Formula, Space group, Theory, E_f [eV/atom], observed
CoFe5, Cmmm, r²SCAN, -0.09, -
Co4TmBaO7, P1, r2SCAN+U+rVV10, -2.05, -
In2Ag2SiSe6, Cc, r2SCAN+rVV10, -0.52, -
NbDyRa2O6, Fm-3m, r²SCAN, -3.35, -
defect chalcopyrite mercury gallium selenide, -, r2SCAN+rVV10, -0.60, -
ScY2Te4, C2/m, r²SCAN, -1.59, -
ThLi2Cl6, P-31m, r²SCAN, -2.29, -
rutile-type manganese(II) fluoride, -, r2SCAN+U, -2.95, "formation enthalpy -189 kcal/mol (single crystal, 298 K)"
Al3InSb4, P-43m, HSEsol, -0.24, -
1T-silicon disulfide, P-3m1, r²SCAN, -0.63, "SiS2 (Ibam): formation enthalpy -250 kJ/mol (298 K, thermochemical tables)"
Ag3PtK2, R-3m, r²SCAN, -0.09, -
Ag3AuTe2, I4132, r2SCAN0, -0.21, -